LDA run on Ruddlesden-Popper-type Sr4Hf3O10, P21/c phase under +2% (001) epitaxial strain, Ruddlesden-Popper aristotype axes chosen so that a ≤ b (remark: not checked against measurements; the Ruddlesden-Popper cell can't hold tilts that may lower it) finished: unit-cell edge length a = 4.125 Å, lattice constant b = 4.125 Å, lattice parameter c = 28.209 Å, unit-cell volume per formula unit (V/Z) = 239.94 Å^3, average bond angle at anions shared by neighboring octahedra = 158.4 degrees, maximum deviation from 90° of the angles between lattice vectors = 0.3 degrees
r²SCAN+rVV10 run on a (110) superlattice of perovskite SrTiO3 and SrZrO3, 2 and 2 cation planes in turn, stress-free, space group Pc, pseudocubic axes a ≤ b (remark: not checked against measurements) finished: unit-cell edge length a = 3.995 Å, lattice constant b = 3.995 Å, lattice parameter c = 4.047 Å, unit-cell volume per formula unit (V/Z) = 64.57 Å^3, average bond angle at anions shared by neighboring octahedra = 161.6 degrees
r²SCAN run on W [Pm-3n], A15 type finished: lattice parameter along the a axis = 5.051 Å; vs measured: a = 5.048 Å (β-W (A15), 298 K, average of several determinations, X-ray diffraction)
LDA run on perovskite polymorph of KTaO3, (110) film at 0% biaxial strain, space group Pm-3m, pseudocubic axes a ≤ b (remark: not checked against measurements) finished: unit-cell edge length a = 3.957 Å, lattice constant b = 3.957 Å, lattice parameter c = 3.957 Å, unit-cell volume per formula unit (V/Z) = 61.97 Å^3, average bond angle at anions shared by neighboring octahedra = 180.0 degrees
LDA run on sphalerite-type ZnS with Mg occupying 33.3% of the cation sublattice, 0 GPa, Zn32Mg16S48 quasirandom supercell, single configuration (remark: not checked against measurements) finished: unit-cell edge length a = 5.395 Å
LDA run on rutile TiO2 with 2 Ti replaced by Ga and 1 oxygen vacancy in a supercell of 8 formula units, (101) epilayer commensurately strained on MoO2, most stable atomic arrangement identified, sp. gr. P1, crystallographic axes of ideal rutile (remark: not checked against measurements; for one orientation of the dopants; the film keeps a shear from its dopants' order) finished: unit-cell edge length a = 4.575 Å, lattice constant b = 4.815 Å, lattice parameter c = 2.911 Å
LDA run on layered hexagonal GaN doped with 8.33 cat% In, held flat, wz (0001) in-plane lattice, ε∥ = +1%, 1 SQS, Ga44In4N48 (remark: not checked against measurements) finished: unit-cell edge length a = 3.214 Å, lattice constant c = 4.969 Å
PBEsol run on layered hexagonal GaN co-doped with 8.33 cat% Ca and 8.33 cat% Zr, held flat, wz (0001) in-plane lattice, ε∥ = 0%, 1 SQS, Ga40Ca4Zr4N48 (remark: not checked against measurements) finished: unit-cell edge length a = 3.269 Å, lattice constant c = 5.008 Å
LDA run on zinc-blende-type AlN alloyed with B and La at cation fractions of 12.5% and 12.5%, respectively, 0 GPa, Al36B6La6N48 quasirandom supercell, single configuration (remark: not checked against measurements) finished: unit-cell edge length a = 4.416 Å
LDA run on zinc-blende-type AlN alloyed with Be and Ge at cation fractions of 12.5% and 12.5%, respectively, 0 GPa, Al36Be6Ge6N48 quasirandom supercell, single configuration (remark: not checked against measurements) finished: unit-cell edge length a = 4.304 Å
PBEsol run on Ga-substituted rutile TiO2 with interstitial lithium (16-f.u. supercell, 1 Ga_Ti, 1 Li_i), minimum-energy configuration among those examined, no residual stress, sp. gr. Cm, rutile parent-cell axes (a ≤ b) (remark: not checked against measurements; the rutile cell can't hold a distortion that may lower it) finished: unit-cell edge length a = 4.594 Å, lattice constant b = 4.655 Å, lattice parameter c = 2.936 Å, unit-cell volume per formula unit (V/Z) = 31.39 Å^3, maximum deviation from 90° of the angles between lattice vectors = 0.4 degrees
LDA run on Hf0.5Zr0.5O2 (orthorhombic, Pca21, polar) with 3.12% of the anions replaced by N and 3.12% by F, 0 GPa, Hf16Zr16O60N2F2 quasirandom supercell, single configuration (remark: not checked against measurements) finished: unit-cell edge length a = 5.197 Å, b = 5.004 Å, lattice constant c = 5.030 Å
HSE06 run on polar orthorhombic ZrO2 (Pca2₁) with C on 3.12% of anion sites, charge-compensated by vacancies on 3.12% of O sites, Zr32C2O60 cell at its equilibrium lattice parameters (remark: not checked against measurements) finished: unit-cell edge length a = 5.242 Å, b = 5.082 Å, lattice constant c = 5.103 Å
r²SCAN run on (Na, In)-codoped ZnO in the rocksalt structure (16.7% and 16.7% of cation sites, respectively), 0 GPa, Zn32Na8In8O48 quasirandom supercell, single configuration (remark: not checked against measurements) finished: unit-cell edge length a = 4.378 Å
r²SCAN+rVV10 run on zinc-blende-type Al0.75Sc0.25N alloyed with Mg and Zr at cation fractions of 2.08% and 2.08%, respectively, 0 GPa, Al34Sc12ZrMgN48 quasirandom supercell, single configuration (remark: not checked against measurements) finished: unit-cell edge length a = 4.509 Å
PBEsol run on C14 YOs2 [P63/mmc] (remark: the lattice has imaginary phonons at 295 K in one or more functionals) finished: lattice parameter along the a axis = 5.2602 Å, lattice parameter c = 8.784 Å; vs measured: a = 5.307, c = 8.79 Å (hexagonal Laves C14, MgZn2-type, 300 K, powder XRD)
r²SCAN+rVV10 run on zinc-blende-type AlN alloyed with Mg and Ge at cation fractions of 8.33% and 8.33%, respectively, 0 GPa, Al40Mg4Ge4N48 quasirandom supercell, single configuration (remark: not checked against measurements) finished: unit-cell edge length a = 4.395 Å
r²SCAN+rVV10 run on SrTiO3 (perovskite, 8 f.u. cell, 6 Pb in place of Sr), single SQS cell, stress σ = 0, SG P4mm, pseudocubic setting with a ≤ b ≤ c (remark: not checked against measurements) finished: unit-cell edge length a = 3.892 Å, lattice constant b = 3.892 Å, lattice parameter c = 4.081 Å, unit-cell volume per formula unit (V/Z) = 61.82 Å^3, average bond angle at anions shared by neighboring octahedra = 168.5 degrees
LDA run on zinc blende GaN with P on 2.08% of the anion sites, stress-free, Ga48PN47 cell (remark: not checked against measurements) finished: unit-cell edge length a = 4.476 Å
LDA run on (Zn, Sn)-codoped GaN in the rocksalt structure (16.7% and 16.7% of cation sites, respectively), 0 GPa, Ga32Zn8Sn8N48 quasirandom supercell, single configuration (remark: not checked against measurements) finished: unit-cell edge length a = 4.280 Å
PBEsol run on rock salt AlN with C on 4.17% of the anion sites and O on 4.17% of the anion sites, stress-free, Al48C2N44O2 cell (remark: not checked against measurements) finished: unit-cell edge length a = 4.056 Å
r²SCAN run on layered hexagonal GaN co-doped with 4.17 cat% Sr and 4.17 cat% Sn, held flat, 0 GPa, Ga44Sr2Sn2N48 quasirandom supercell, single configuration (remark: not checked against measurements) finished: unit-cell edge length a = 3.355 Å, lattice constant c = 4.789 Å
r²SCAN+rVV10 run on layered hexagonal (held flat) AlN with Y on 8.33% of the cation sites, clamped to the wurtzite phase's (0001) plane at +2% biaxial strain, one quasi-random Al44Y4N48 cell (remark: not checked against measurements) finished: unit-cell edge length a = 3.230 Å, lattice constant c = 4.407 Å
HSE06 run on wurtzite GaN alloyed with Sr and Ti at 25% and 25% of the cation sites, respectively, 0 GPa, Ga24Sr12Ti12N48 quasirandom supercell, single configuration (remark: not checked against measurements) finished: unit-cell edge length a = 3.416 Å, lattice constant c = 5.359 Å